Task: estimate the HSE06 hybrid DFT result for RbMg₄BiSb₂ [P4/mmm].
Answer: calculated band gap 1.04 eV

Q: What does HSE06 hybrid DFT give for tellurium dioxide [C2/c]?
A: The calculated band gap is 3.77 eV.
When TeO2 (amorphous) is measured, the optical gap is 3.44 eV.

Task: estimate the r2SCAN meta-GGA result for DyAsTe [Pnma] (remark: 4f levels left out).
Answer: calculated band gap 0.34 eV

Q: What does HSE06 hybrid DFT give for Ba5(BO3)3Br [C2221]?
A: The calculated band gap is 5.42 eV.

Q: What does HSE06 hybrid DFT give for FeNiPt [Cm]?
A: The calculated band gap is 0.00 eV.

Task: estimate the HSE06 hybrid DFT result for NaLiMn₂Br₆ [R3].
Answer: calculated band gap 4.72 eV

Task: estimate the HSE06 hybrid DFT result for LiMn₄N₄ [I4/m].
Answer: calculated band gap 0.00 eV

Task: estimate the HSE06 hybrid DFT result for Mg₂GaAs [Cm].
Answer: calculated band gap 0.00 eV

Q: What does r2SCAN meta-GGA give for Sc₄W₂Sn₃C₃ [C2/c]?
A: The calculated band gap is 0.00 eV.

Q: What does HSE06 hybrid DFT give for Na3Sr2PaSe6 [C2/m]?
A: The calculated band gap is 2.86 eV.

Q: What does r2SCAN+rVV10 give for La₂Sc₂Sb₂P [I4/mmm]?
A: The calculated band gap is 0.00 eV.

Q: What does r2SCAN meta-GGA give for Zr₂ZnAl [P4/mmm]?
A: The calculated band gap is 0.00 eV.

Task: estimate the GW (G0W0@r2SCAN) result for MgSiO3 [Pbcn].
Answer: calculated band gap 8.31 eV
Measurements on MgSiO3 (enstatite, Pbca) find a band gap of 8.8 eV (300 K, normal-incidence specular reflectance).

Q: What does HSE06 hybrid DFT give for FeCoNiGa [F-43m]?
A: The calculated band gap is 0.00 eV.

Q: What does HSE06 hybrid DFT give for NiPdUO6 [P42nm]?
A: The calculated band gap is 2.37 eV.

Q: What does HSE06 hybrid DFT give for BaSrSb2As2 [Pm]?
A: The calculated band gap is 0.00 eV.

Task: estimate the HSE06 hybrid DFT result for Zr3Fe8Ge [R3m].
Answer: calculated band gap 0.00 eV

Q: What does HSE06 hybrid DFT give for LaMgCuP₂ [P3m1]?
A: The calculated band gap is 1.04 eV.

Task: estimate the r2SCAN+rVV10 result for PbHfCl₆ [P3̄1c].
Answer: calculated band gap 4.18 eV

Q: What does r2SCAN meta-GGA give for GdCuSn [P6₃mc]?
A: The calculated band gap is 0.00 eV.

Task: estimate the HSE06 hybrid DFT result for LiBa2TcN4 [P21/m].
Answer: calculated band gap 2.48 eV

Q: What does HSE06 hybrid DFT give for SrGa₂Sb₂ [R3̄m]?
A: The calculated band gap is 0.00 eV.

Q: What does r2SCAN+rVV10 give for K₂Au₂P₂Se₆ [C2/m]?
A: The calculated band gap is 1.24 eV.
Experiment gives K2Au2P2Se6 (C2/m) a band gap of 1.93 eV (powder, 295 K, diffuse reflectance absorption edge).

Q: What does r2SCAN+rVV10 give for C₁₁H₈CdClN₃S [P1̄]?
A: The calculated band gap is 2.76 eV.